Calculated properties

| formula | symmetry | system | theory | remark | result | experiment |
|---|---|---|---|---|---|---|
| orthorhombic C2F3N | Cmc2_1, no. 36 | pressure: 3 GPa | LDA | doubtful | hole mass (harmonic mean over directions) 4.142 m_e | - |
| rhombohedral K2CdSnBr6 | R3, no. 146 | - | AM05 | - | hole mass (harmonic mean over directions) 0.899 m_e; shear modulus (Hill average) 6.53 GPa; Young's modulus (Hill average) 17.78 GPa; elastic constant C11 34.37 GPa; elastic constant C12 20.84 GPa | - |
| triclinic CH7Ga3O | P-1, no. 2 | (010) biaxial strain, ε∥ = -3.6%, ε⊥ = 0 | rVV10 | doubtful | hole mass (harmonic mean over directions) 0.906 m_e | - |
| orthorhombic Sr2Ca2SiGe | Imma, no. 74 | - | MVS | - | hole mass (harmonic mean over directions) 0.504 m_e | - |
| Ba2YAgO4 | P4/mmm | - | PBEsol | - | hole mass (harmonic mean over directions) 0.811 m_e | - |
| 2H-CuAlO2 | P6_3/mmc, no. 194 | - | SCAN+rVV10 | doubtful | hole mass (harmonic mean over directions) 4.955 m_e | CuAlO2 (delafossite 3R, R-3m): hole mass 0.6 m_e (single crystal, in the basal plane, 300 K, ARPES) |
| cubic KAcCl4 | Fd-3m, no. 227 | - | PBEsol | doubtful | hole mass (harmonic mean over directions) 4.301 m_e | - |
| orthorhombic AlGaS2Se | Cmc2_1, no. 36 | (010) plane strained biaxially by +1.6% | r2SCAN+D3(BJ) | - | hole mass (harmonic mean over directions) 0.684 m_e; energy relative to the unstrained cell 5.331 meV/atom; mean in-plane stress, positive in tension 2.637 GPa | - |
| triclinic Zn3CdSi4As6Sb2 | P1, no. 1 | - | r2SCAN | - | hole mass (harmonic mean over directions) 0.162 m_e | - |
| hexagonal Cs4RbKSb2 | P-6m2, no. 187 | - | LDA | doubtful: the gap is so narrow that the bands may be inverted | hole mass (harmonic mean over directions) 1.067 m_e | - |
| triclinic C9H7N3OSe | P-1, no. 2 | - | LDA | doubtful | hole mass (harmonic mean over directions) 4.766 m_e | - |
| CaPb2Te3 | Immm | -0.5% uniaxial strain along [010] | r2SCAN | - | hole mass (harmonic mean over directions) 0.183 m_e; energy relative to the unstrained cell 0.302 meV/atom; uniaxial stress, positive in tension -0.542 GPa | - |
| hexagonal RbZnCO3F | P-6m2, no. 187 | - | LDA | doubtful | hole mass (harmonic mean over directions) 2.429 m_e | - |
| hexagonal KCoO2 | P6_3/mmc, no. 194 | - | LDA (VWN) | - | hole mass (harmonic mean over directions) 5.192 m_e | - |
| trigonal CaAg2S2 | P-3m1, no. 164 | - | PBEsol | - | hole mass (harmonic mean over directions) 0.357 m_e; shear modulus (Hill average) 30.24 GPa; Young's modulus (Hill average) 79.41 GPa; elastic constant C11 113.9 GPa; elastic constant C12 54.87 GPa | - |
| trigonal Sr2SeI2 | P-3m1, no. 164 | - | LDA | - | hole mass (harmonic mean over directions) 0.656 m_e; median energy of the optical transitions 6.113 eV | - |
| chalcopyrite CuAlSe2 | - | (100) biaxial strain, ε∥ = +3%, ε⊥ = 0 | r2SCAN | - | hole mass (harmonic mean over directions) 0.486 m_e; energy relative to the unstrained cell 17.59 meV/atom; mean in-plane stress, positive in tension 4.152 GPa | - |
| monoclinic Cs2HgSe2 | C2/m, no. 12 | (001) plane strained biaxially by -1.2% | WC | - | hole mass (harmonic mean over directions) 0.742 m_e; mean in-plane stress, positive in tension -0.316 GPa | - |
| monoclinic NaBiHf2O6 | C2/m, no. 12 | - | r2SCAN | doubtful | hole mass (harmonic mean over directions) 2.341 m_e | - |
| KGaSiS4 | I-4 | - | vdW-DF-cx | - | hole mass (harmonic mean over directions) 1.749 m_e | - |
| HfWO5 | Pm | +1% biaxial strain in the (001) plane | r2SCAN | doubtful | hole mass (harmonic mean over directions) 2.502 m_e | - |
| hexagonal WSe2 | P-6m2, no. 187 | [11-20]–[1-100] shear strain: +1.8% | r2SCAN | - | hole mass (harmonic mean over directions) 0.937 m_e | WSe2 (1H monolayer, P63/mmc): hole mass 0.4 m_e (monolayer, doped, scanning SET compressibility) |
| tetragonal Rb2AgBr7 | I4/mmm, no. 139 | - | MS-PBEl | - | hole mass (harmonic mean over directions) 0.607 m_e | - |
| orthorhombic Al4CO4 | Cmc2_1, no. 36 | - | PBEsol | doubtful | hole mass (harmonic mean over directions) 5.270 m_e | - |